DFT results

When Hf2Zr3N5 (I4/mmm) is calculated with PET-OMat-S (machine-learned potential), the C44 is 100.9 GPa, the ν (Hill average) is 0.272, the longitudinal wave velocity of the polycrystalline aggregate is 6.550 km s⁻¹, the isotropic aggregate V_S is 3.665 km s⁻¹ and the Debye temperature Θ_D from the average sound velocity is 531.4 K. When LaHfCoAu (Amm2) is calculated with GGA-PBEsol, the density of states within about 0.2 eV of the Fermi energy is 0.800 states/eV per atom and the average band velocity magnitude at E_F is 3.449 10⁵ m/s. We ran r²SCAN on ordered Sn0.5Si0.5O2 (F-43m) and found that its volume per atom is 22 Å³ per atom. We ran GGA-PBEsol on CdAs2O6 (P-31m) (-1.5% biaxial strain in the (0001) plane) and found that its a-axis length is 4.807 angstrom, its c lattice constant is 4.957 angstrom, its crystallographic density D_x is 5.998 g/cm^3, its average distance from each atom to its closest neighbor is 1.890 angstrom, its d_min(O–first shell) is 1.838 angstrom and its maximum first-shell O–neighbour separation r_max is 1.838 angstrom. In the lab, unstrained CdAs2O6 (P-31m) shows a = 4.827, c = 4.866 Å (293 K, diffraction). We ran r2SCAN+rVV10 on ordered Sn0.5Ge0.5S (Pmn21) and found that its electron band mass is 0.25 m0. When Nb2WMo2 (I4/mmm) is calculated with GGA-PBEsol, the density of states within about 0.2 eV of the Fermi energy is 0.540 states/eV per atom. We ran HSE06@PBE on W2SeTe3 (P3m1) (-4.5% uniaxial strain along [1-100], other dimensions held) and found that its calculated band-gap energy is 1.1 eV. When ordered Zr0.5Ti0.5O (P-6) is calculated with GGA-PBEsol, the volume per atom is 11 Å³ per atom. When BaAl2HfO6 (P4/mmm) is calculated with DFT-LDA (remark: doubtful: it includes the strain energy of another functional's geometry), the E_form is -3.2 eV/atom. We ran GGA-PBEsol on wurtzite InAs and found that its arithmetic mean of the Voigt and Reuss shear moduli is 25.35 GPa, its VRH Young's modulus is 65.98 GPa, its relative energy vs. the sphalerite-type polymorph is 8.64 meV per atom, its ν (Hill average) is 0.301, its Vickers hardness predicted by an empirical model is 3.828 GPa and its longitudinal wave velocity of the polycrystalline aggregate is 3.999 km s⁻¹. Measurements on InAs (F-43m) find a shear modulus of 28 GPa, a Young's modulus of 74 GPa, a Poisson's ratio of 0.3, a nanoindentation hardness of 5 GPa and a longitudinal speed of sound of 4.28 km/s. We ran GGA-PBE on MgCl2 (P42/mnm) (+2% biaxial strain in the (001) plane) and found that its calculated minimum direct band gap is 4.457 eV. Measurements on unstrained MgCl2 (R-3m) find a band gap of 9.2 eV. When Ge3Si5C5Sn3 (R3m) is calculated with GGA-PBE, the volume per atom is 17 Å³ per atom. When TaHfC2 (P4/mmm) (at 5 GPa) is calculated with GGA-PBE, the density of states within about 0.2 eV of the Fermi energy is 0.259 states/eV per atom and the average band velocity magnitude at E_F is 8.203 10⁵ m/s. We ran SevenNet-0 (machine-learned potential) on Li2CSe3 (C2/m) and found that its volume per atom is 22 Å³ per atom. We ran DFT-LDA on hexagonal WO3 (P6/mmm) (at 8 GPa) (remark: doubtful: it includes the strain energy of another functional's geometry) and found that its H − H(P4/ncc) is 119.3 meV per atom. When Ta2ReRu (Fm-3m) is calculated with vdW-DF-C09, the volume per atom is 16 Å³ per atom. We ran PET-MAD-S 1.6 (machine-learned potential) on Ta3VO10 (Pm) (remark: without LO-TO splitting) and found that its highest Γ-point phonon frequency is 980 cm-1. When Zn4SSe2Te (P3m1) (+2.4% biaxial strain in the (0001) plane, other dimensions held) is calculated with Stillinger-Weber (force field), the strain energy is 17.65 meV per atom and the mean in-plane stress σ_∥ (positive = tensile) is 4.669 GPa. We ran GGA-PBE on Y9Fe10Si10 (Immm) and found that its highest spin moment of any atom is 2.150 μB. We ran GGA-PBE on BaZrAu4Al4 (P4mm) (at 8 GPa) and found that its (V − V_0)/V_0 is -7.484 %. When Hf2Cr3CN4 (R-3m) is calculated with r²SCAN, the crystallographic density D_x is 9.364 g/cm^3, the average distance from each atom to its closest neighbor is 2.165 angstrom, the a-axis length is 3.104 angstrom, the c lattice constant is 37.05 angstrom and the average distance from the Cr site to its 6 nearest neighbors is 2.138 angstrom. We ran PBE+D3(BJ) on Ge2CO2 (I-4m2) (-2.4% biaxial strain in the (001) plane) and found that its static dielectric constant ε_0 is 9. When ZrTiO4 (Cmmm) (+0.5% biaxial strain in the (001) plane) is calculated with GGA-PBEsol, the calculated band-gap energy is 2.1 eV. When unstrained ZrTiO4 (alloy, Pbcn) is measured, the band gap is 3.65 eV (diffuse reflectance at room temperature). We ran GGA-PBE on MgGeO3 (Cm) (+4.5% shear strain between [010] and [100]) and found that its average distance from each atom to its closest neighbor is 1.845 angstrom, its d_min(O–first shell) is 1.733 angstrom and its maximum first-shell O–neighbour separation r_max is 2.200 angstrom. When ZrCoNiSi2 (I-4m2) is calculated with PET-OMat-S (machine-learned potential), the arithmetic mean of the Voigt and Reuss shear moduli is 79.22 GPa, the VRH Young's modulus is 205.2 GPa, the C11 is 244.7 GPa, the C12 is 106.1 GPa, the C13 is 137.6 GPa and the C33 is 257.8 GPa. When Y2In3Al2N7 (R3m) is calculated with PET-OMAD-S+D3(BJ) (machine-learned potential) (remark: without LO-TO splitting), the highest Γ-point phonon frequency is 652 cm-1. When TiPtS4 (P2/m) is calculated with PBE+D3(BJ), the crystallographic density D_x is 5.636 g/cm^3, the average distance from each atom to its closest neighbor is 2.408 angstrom, the a-axis length is 5.447 angstrom, the b-axis lattice constant is 3.479 angstrom, the c lattice constant is 5.774 angstrom and the β angle of the conventional unit cell is 91.77 °. When wurtzite CuCl (+2% uniaxial strain along [1-100]) is calculated with PBE+D3(BJ), the strain energy is 0.337 meV per atom and the uniaxial tensile stress (negative in compression) is 0.307 GPa. When InGaPAs (P3m1) (+1% biaxial strain in the (11-20) plane) is calculated with GGA-PBEsol, the lowest zone-center optical phonon frequency (negative if imaginary) is 53.04 cm-1. When MoTiC2 (P-6m2) is calculated with PET-OMat-S (machine-learned potential), the volume per atom is 12 Å³ per atom. When In3Ga2N5 (Cm) is calculated with PET-OMat-S (machine-learned potential), the arithmetic mean of the Voigt and Reuss shear moduli is 71.18 GPa, the VRH Young's modulus is 181.4 GPa, the ν (Hill average) is 0.274, the Vickers hardness predicted by an empirical model is 10.75 GPa, the longitudinal wave velocity of the polycrystalline aggregate is 5.952 km s⁻¹ and the isotropic aggregate V_S is 3.320 km s⁻¹. We ran MS2 on Ni5CuSn6 (P-3m1) and found that its density of states within about 0.4 eV of the Fermi energy is 0.453 states/eV per atom.